Simulation summary

## Al2Cu2Ni (Cm), (010) slab, 7.1 Å thin film
r²SCAN results
calculated band gap: 0.00 eV

## Al2Ga3P5 (C2), (100) slab, 12.9 Å thin film
LDA results
calculated band gap: 1.25 eV

## Fe4MnHf5 (P4/mmm), (110) slab, 6.6 Å thin film
PBEsol+DMFT results
calculated band gap: 0.00 eV

## Cu5Ag4, thin film exposing the (001) face, roughly 12 Å in thickness, a {531} face of the cubic parent, outermost silver substituted with aluminum
GGA-PBEsol results
calculated band gap: 0.00 eV

## V2Ba2O7 (C2/m), (110) slab, 6.2 Å thin film
GW (G0W0 from r2SCAN) results
remark: doubtful
calculated band gap: 6.58 eV
measured: bulk V2Ba2O7 (P-1): band gap 3.09 eV (powder, UV-visible absorption edge)

## BaPtGe3 (Fmm2)
r²SCAN results
calculated band gap: 0.00 eV

## Y2PtAg (P4/mmm)
GGA-PBEsol results
calculated band gap: 0.00 eV

## SnRa2 (Fm-3m)
SCAN+rVV10 results
remark: doubtful: the gap is so narrow that the bands may be crossed or inverted
calculated band gap: 0.05 eV

## AlMg2NaSeS3 (Cm)
HSE results
calculated band gap: 4.11 eV

## ZrLi2O3 (Cmmm)
vdW-DF-cx results
calculated band gap: 3.47 eV
measured: ZrLi2O3 (C2/c): smallest direct gap 5.5 eV (powder, UV-vis diffuse reflectance)

## KBH4 (P42/nmc), (100) slab, 7.0 Å thin film
HSE results
calculated band gap: 6.23 eV

## Ga2Ag2SSe3 (P1)
r²SCAN results
calculated band gap: 0.00 eV

## Cs2Se (Fdd2), (010) slab, 9.6 Å thin film
HISS results
calculated band gap: 2.52 eV

## PdPt8 (I4/mmm), (110) slab, 5.9 Å thin film
HSE results
calculated band gap: 0.00 eV

## Pd4PtNb (Cmmm), (100) slab, 7.8 Å thin film
HSE results
calculated band gap: 0.00 eV

## SnInAg (F-43m), (110) slab, 7.0 Å thin film
HSE results
calculated band gap: 0.00 eV

## sulvanite-type VCu3Se4
HSE results
calculated band gap: 1.76 eV

## Al5Cu4Rh, thin film exposing the (110) face, roughly 9 Å in thickness, a {310} face of the cubic parent, outermost copper substituted with nickel
MGGAC results
calculated band gap: 0.00 eV

## PdSe6I2 (P-1), two-dimensional structure, number of layers: 4
HSE03 results
calculated band gap: 1.54 eV

## Ga6PAs5 (C2)
HSE results
calculated band gap: 1.50 eV

## VBa2O4 (I4/mmm)
r2SCAN+rVV10 results
remark: doubtful: the gap is so narrow that the bands may be crossed or inverted
calculated band gap: 0.04 eV

## NiSbAs (Pmn21)
HSE03+SOC results
calculated band gap: 0.00 eV

## SnNi4Ag (F-43m)
GGA-PBEsol results
calculated band gap: 0.00 eV

## GaCa2Sr (P4/mmm), (110) slab, 7.9 Å thin film
OFR2 results
calculated band gap: 0.00 eV

## YHOSe (P21/m), (100) slab, 20.6 Å thin film
HSE results
calculated band gap: 3.11 eV

## BiSbSe2Te (P21/m)
HISS+SOC results
calculated band gap: 0.59 eV
measured: BiSbSe2Te (phase not stated): band gap 0.3 eV (single crystal, approximate, bulk gap of topological insulator)

## HfZrRuCo (F-43m), (110) surface, 9.0 Å film
LDA results
calculated band gap: 0.00 eV

## hexagonal CdTe, (10-10) slab, 11.9 Å thin film
PBE0@PBE results
calculated band gap: 2.59 eV
measured: CdTe (P63mc): band gap 1.47 eV (film, UV-Vis absorption)

## MgRhPdZn (F-43m), (110) surface, 4.3 Å film
MVS results
calculated band gap: 0.00 eV

## Sn3TiSr (P63/mmc)
vdW-DF-cx results
calculated band gap: 0.00 eV

## GeAsSe (C2/m), sheet, 3 layers
HISS results
calculated band gap: 1.47 eV

## Zn2Au2Pd5 (C2/m), (001) slab, 11.3 Å thin film
optB86b-vdW results
calculated band gap: 0.00 eV